Calculated properties

formula	space group	system	method	result	measured
NiUBa2O6	Fm-3m	-	DFT (PBEsol)	theoretical density 7.892 g/cm^3; mean nearest-neighbour (NN) spacing 2.225 Å; lattice parameter a 8.251 Å; avg. NN distance at the Ni site (6 neighbors) 2.049 Å	a = 8.336 Å (experimental value quoted from Galasso)
AlTe	Fm-3m	-	WC	average DOS within approximately ±0.2 eV of the Fermi level 0.428 states/eV per atom; Fermi-surface average of vF 10.22 10⁵ m/s	-
C4H4FN3O	P21/c	at 4 GPa	HSE06+D3	lattice parameter a 3.543 Å; lattice parameter b 9.240 Å; c 13.14 Å; theoretical density 2.052 g/cm^3; mean nearest-neighbour (NN) spacing 1.164 Å; shortest bond length from C to its first coordination sphere 1.076 Å	C4H4FN3O (P21/c): a = 4.063 Å (single crystal, 150 K, single-crystal X-ray diffraction, on the paper's own axes)
LuFeC2	P4/nmm	-	DFT (PBEsol)	net magnetic moment μ 0.2 μB/atom	-